DFT (r2SCAN) run on Li2Ni3Co2O8 in P-1 finished: maximum magnetic moment on an individual atom = 2.74 μ_B, spontaneous magnetization = 0.00 T, absolute value of the spin polarization at EF = 100 %, energy advantage of parallel spin alignment over the best alternative arrangement = -38 meV per magnetic atom
DFT (r2SCAN) run on Cr3B4 in Immm finished: maximum magnetic moment on an individual atom = 1.05 μ_B, spontaneous magnetization = 0.00 T, absolute value of the spin polarization at EF = 0.0 %, energy advantage of parallel spin alignment over the best alternative arrangement = -5 meV per magnetic atom
DFT (r2SCAN) run on Ba2Gd2Co4O11 in Pmmm finished: maximum magnetic moment on an individual atom = 6.91 μ_B, spontaneous magnetization = 0.22 T, absolute value of the spin polarization at EF = 25 %, energy advantage of parallel spin alignment over the best alternative arrangement = -42 meV per magnetic atom
DFT (PBE) run on half-Heusler CoMnTe finished: maximum magnetic moment on an individual atom = 3.46 μ_B, spontaneous magnetization = 0.93 T, absolute value of the spin polarization at EF = 100 %, energy advantage of parallel spin alignment over the best alternative arrangement = 140 meV per magnetic atom
DFT (r2SCAN) run on Sr2FeMoO6 in I4/m finished: maximum magnetic moment on an individual atom = 3.74 μ_B, spontaneous magnetization = 0.38 T, absolute value of the spin polarization at EF = 100 %, energy advantage of parallel spin alignment over the best alternative arrangement = 116 meV per magnetic atom [measured: saturation magnetisation 0.339 T (tetragonal double perovskite, low temperature)]
DFT (r2SCAN) run on NaTiSe2 in R-3m (remark: the magnetic order is undecided) finished: maximum magnetic moment on an individual atom = 0.85 μ_B, spontaneous magnetization = 0.00 T, absolute value of the spin polarization at EF = 0.0 %, energy advantage of parallel spin alignment over the best alternative arrangement = -1 meV per magnetic atom
DFT (PBE) run on dicesium chromium tetrachloride in I41md finished: maximum magnetic moment on an individual atom = 3.35 μ_B, spontaneous magnetization = 0.19 T, energy advantage of parallel spin alignment over the best alternative arrangement = 3 meV per magnetic atom
r2SCAN+U run on MgCo4F10 in C2 finished: maximum magnetic moment on an individual atom = 2.65 μ_B, spontaneous magnetization = 0.41 T, energy advantage of parallel spin alignment over the best alternative arrangement = -10 meV per magnetic atom
DFT (PBE) run on AlCrF5 in C2/c finished: maximum magnetic moment on an individual atom = 3.03 μ_B, spontaneous magnetization = 0.52 T, energy advantage of parallel spin alignment over the best alternative arrangement = 1 meV per magnetic atom
DFT (r2SCAN) run on VNiAs in Pnma finished: maximum magnetic moment on an individual atom = 1.80 μ_B, spontaneous magnetization = 0.00 T, absolute value of the spin polarization at EF = 0.0 %, energy advantage of parallel spin alignment over the best alternative arrangement = -71 meV per magnetic atom
DFT (r2SCAN) run on Mn2NiPtSb2 in Amm2 finished: maximum magnetic moment on an individual atom = 3.91 μ_B, absolute value of the spin polarization at EF = 2 %
DFT (r2SCAN) run on Mn2Ge in P-62m finished: maximum magnetic moment on an individual atom = 3.41 μ_B, spontaneous magnetization = 1.73 T, absolute value of the spin polarization at EF = 61 %, energy advantage of parallel spin alignment over the best alternative arrangement = 58 meV per magnetic atom
r2SCAN+U run on dimanganese trioxide in C2/c finished: maximum magnetic moment on an individual atom = 3.35 μ_B, energy advantage of parallel spin alignment over the best alternative arrangement = -30.1 meV per magnetic atom [measured: Mn2O3 (Pbca): ordered moment 3.1 μB (for Mn, 2 K, neutron powder diffraction)]
DFT (r2SCAN) run on Cd3Fe(SO4)4 in Pm (remark: the magnetic order is undecided) finished: maximum magnetic moment on an individual atom = 3.49 μ_B, spontaneous magnetization = 0.16 T
DFT (r2SCAN) run on Sr3Co2N3 in I4/mmm finished: maximum magnetic moment on an individual atom = 1.70 μ_B, spontaneous magnetization = 0.00 T, absolute value of the spin polarization at EF = 0.0 %, energy advantage of parallel spin alignment over the best alternative arrangement = -201 meV per magnetic atom
r2SCAN+U run on NiReF6 in R-3 finished: maximum magnetic moment on an individual atom = 1.74 μ_B, spontaneous magnetization = 0.12 T, energy advantage of parallel spin alignment over the best alternative arrangement = -39 meV per magnetic atom
r2SCAN+U+rVV10 run on Mg2Mn2AsBr5 in R-3m finished: maximum magnetic moment on an individual atom = 4.51 μ_B, spontaneous magnetization = 0.00 T, energy advantage of parallel spin alignment over the best alternative arrangement = -173 meV per magnetic atom
r2SCAN+U run on CsPdVF6 in Imma finished: maximum magnetic moment on an individual atom = 1.47 μ_B, spontaneous magnetization = 0.00 T, energy advantage of parallel spin alignment over the best alternative arrangement = -63.1 meV per magnetic atom
DFT (r2SCAN) run on NaNi2FeO6 in P1 (remark: the magnetic order is undecided) finished: maximum magnetic moment on an individual atom = 3.80 μ_B, spontaneous magnetization = 0.00 T
r2SCAN+rVV10 run on CsNaCoI4 in Pnma finished: maximum magnetic moment on an individual atom = 2.45 μ_B, spontaneous magnetization = 0.00 T, energy advantage of parallel spin alignment over the best alternative arrangement = -1 meV per magnetic atom
DFT (r2SCAN) run on CsAg2ZrF8 in P-1 (remark: the magnetic order is undecided) finished: maximum magnetic moment on an individual atom = 0.35 μ_B, spontaneous magnetization = 0.06 T, absolute value of the spin polarization at EF = 100 %, energy advantage of parallel spin alignment over the best alternative arrangement = 0.0 meV per magnetic atom
r2SCAN+U+rVV10 run on K2LiFeCl6 in P21/c finished: maximum magnetic moment on an individual atom = 4.08 μ_B, spontaneous magnetization = 0.00 T, energy advantage of parallel spin alignment over the best alternative arrangement = -7.1 meV per magnetic atom
r2SCAN+rVV10 run on Mn2ZrSe4 in Cmmm finished: maximum magnetic moment on an individual atom = 4.33 μ_B, spontaneous magnetization = 0.00 T, energy advantage of parallel spin alignment over the best alternative arrangement = -78 meV per magnetic atom
DFT (r2SCAN) run on Gd2MgTe4 in Imma (remark: the magnetic order is undecided) finished: maximum magnetic moment on an individual atom = 7.03 μ_B, spontaneous magnetization = 0.00 T, energy advantage of parallel spin alignment over the best alternative arrangement = -1 meV per magnetic atom
DFT (r2SCAN) run on BaFe2S4 in I422 finished: maximum magnetic moment on an individual atom = 3.30 μ_B, spontaneous magnetization = 0.00 T
DFT (PBE) run on Eu2RhPd in Amm2 finished: maximum magnetic moment on an individual atom = 6.62 μ_B, spontaneous magnetization = 1.62 T, absolute value of the spin polarization at EF = 81 %, energy advantage of parallel spin alignment over the best alternative arrangement = 6 meV per magnetic atom
DFT (PBEsol) run on LuMn6Ge4Si2 in P6/mmm finished: maximum magnetic moment on an individual atom = 1.77 μ_B, spontaneous magnetization = 0.69 T, absolute value of the spin polarization at EF = 16 %, energy advantage of parallel spin alignment over the best alternative arrangement = 7 meV per magnetic atom
r2SCAN+U run on LiMgNiF6 in Cmm2 (remark: the magnetic order is undecided) finished: maximum magnetic moment on an individual atom = 1.73 μ_B, spontaneous magnetization = 0.00 T, energy advantage of parallel spin alignment over the best alternative arrangement = -0.9 meV per magnetic atom
DFT (r2SCAN) run on RbFeS2 in C2/c finished: maximum magnetic moment on an individual atom = 3.27 μ_B, spontaneous magnetization = 0.00 T, energy advantage of parallel spin alignment over the best alternative arrangement = -588 meV per magnetic atom [measured: ordered moment 1.8 μB (powder, for Fe, neutron diffraction)]
r2SCAN+U run on MoP2O7 in Pa-3 (remark: the magnetic order is undecided) finished: maximum magnetic moment on an individual atom = 1.14 μ_B
DFT (r2SCAN) run on K2CrO3 in Cmcm finished: maximum magnetic moment on an individual atom = 1.36 μ_B, spontaneous magnetization = 0.00 T, energy advantage of parallel spin alignment over the best alternative arrangement = -110.5 meV per magnetic atom
DFT (r2SCAN) run on Tl3CrO3 in P63/m finished: maximum magnetic moment on an individual atom = 2.30 μ_B, spontaneous magnetization = 0.00 T, energy advantage of parallel spin alignment over the best alternative arrangement = -178 meV per magnetic atom